Crystal  Space group  Case  expt.  Method  Result
V5Au  #65  -  -  r²SCAN  electronic DOS in a window of about ±0.2 eV centered on the Fermi energy 0.867 states/eV per atom
Y3Au2Si  P4/mmm  -  -  HSE03  electronic DOS in a window of about ±0.2 eV centered on the Fermi energy 0.524 states/eV per atom
Ba3SrNb2O9  #164  (10-10) in-plane biaxial strain of -4.5%  -  SCAN0  calculated band gap 5.42 eV
YRhTe  F-43m  -0.8% biaxial strain in the (111) plane  -  PET-MAD-S 1.6 (machine-learned potential)  strain-induced change in total energy 1.228 meV/atom; average of the two in-plane principal stresses (tension taken as positive) -1.182 GPa
Co2FeAl  #225  -  saturation moment per atom 1.323 μB (L2_1 Heusler, partly disordered, SQUID magnetometry)  HSE  net spin moment 1.27 μ_B/atom
MAX-phase niobium gallium carbide  -  (0001) in-plane biaxial strain of +0.75%  -  HISS  volume 14.3 Å^3/atom
HfAu2  P6/mmm  -  -  HISS  volume 18.3 Å^3/atom
tricopper silicide  #123  -  -  MACE-MPA-0 (machine-learned potential)  volume 12.2 Å^3/atom